Computed values

Task: estimate the HSEsol result for zinc-blende GaSb (F4̄3m, No. 216).
Answer: shear modulus of a randomly oriented polycrystal 37.1 GPa, isotropic Young's modulus 91.8 GPa, polycrystalline Poisson's ratio ν 0.236, elastic constant C11 92.7 GPa, elastic constant C12 40.7 GPa and elastic constant C13 40.7 GPa
In the lab, it shows a shear modulus of 34.2 GPa (isotropic average of measured elastic constants), a Young's modulus of 88 GPa (zincblende, isotropic polycrystal average), a Poisson's ratio of 0.248 (isotropic average of measured elastic constants), a C11 of 88.39 GPa (298 K, ultrasonic wave velocities) and a C12 of 40.33 GPa (single crystal, 293 K, ultrasonic).

Task: estimate the revPBE result for Th3P4-type La₃S₄.
Answer: shear modulus of a randomly oriented polycrystal 20.2 GPa, isotropic Young's modulus 55.0 GPa, polycrystalline Poisson's ratio ν 0.362, elastic constant C11 88.3 GPa, elastic constant C12 55.5 GPa and elastic constant C13 55.5 GPa

Q: What does optB88-vdW give for TbB₄ (P4/mbm, No. 127)?
A: The shear modulus of a randomly oriented polycrystal is 145 GPa, the isotropic Young's modulus is 343 GPa, the polycrystalline Poisson's ratio ν is 0.185, the elastic constant C11 is 443 GPa, the elastic constant C12 is 79.7 GPa and the elastic constant C13 is 39.5 GPa.

Task: estimate the revPBE+D3 result for α-Ca.
Answer: shear modulus of a randomly oriented polycrystal 8.23 GPa, isotropic Young's modulus 21.4 GPa, polycrystalline Poisson's ratio ν 0.297, elastic constant C11 22.5 GPa, elastic constant C12 15.0 GPa and elastic constant C13 15.0 GPa
Measurements on it find a shear modulus of 8 GPa, a Young's modulus of 19.6 GPa (α (fcc)), a Poisson's ratio of 0.31 (polycrystal, 295 K), a C11 of 22.8 GPa (single crystal) and a C12 of 18.22 GPa (inelastic neutron scattering).

Task: estimate the optB86b-vdW result for gamma-Ge₃N₄ (Fd3̄m, No. 227).
Answer: shear modulus of a randomly oriented polycrystal 163 GPa, isotropic Young's modulus 393 GPa, polycrystalline Poisson's ratio ν 0.205, elastic constant C11 362 GPa, elastic constant C12 152 GPa and elastic constant C13 152 GPa
Experiment gives it a shear modulus of 188 GPa (laser ultrasonics).

Task: estimate the r2SCAN result for cubic perovskite TiBaO₃.
Answer: shear modulus of a randomly oriented polycrystal 119 GPa, isotropic Young's modulus 293 GPa, polycrystalline Poisson's ratio ν 0.230, elastic constant C11 315 GPa, elastic constant C12 114 GPa and elastic constant C13 114 GPa
In experiments on it, the Young's modulus is 120 GPa (cubic, ceramic, above Tc), the C11 is 214 GPa (cubic) and the C12 is 140 GPa (cubic). In experiments on TiBaO3 (P4mm), the Poisson's ratio is 0.3 (ceramic, poled, 5.55 g/cm3). In experiments on TiBaO3 (tetragonal, P4mm), the shear modulus is 67 GPa (polycrystal, 293 K, isotropic average from single-crystal data).

Task: estimate the LAK result for MnBi₂Te₄ (R3̄m, No. 166).
Answer: shear modulus of a randomly oriented polycrystal 11.6 GPa, isotropic Young's modulus 30.2 GPa, polycrystalline Poisson's ratio ν 0.302, elastic constant C11 53.6 GPa, elastic constant C12 25.7 GPa and elastic constant C13 14.2 GPa

Q: What does revPBE give for LiN₃ (C2/m, No. 12)?
A: The shear modulus of a randomly oriented polycrystal is 10.4 GPa, the isotropic Young's modulus is 27.8 GPa, the polycrystalline Poisson's ratio ν is 0.340, the elastic constant C11 is 37.0 GPa, the elastic constant C12 is 20.3 GPa and the elastic constant C13 is 10.7 GPa.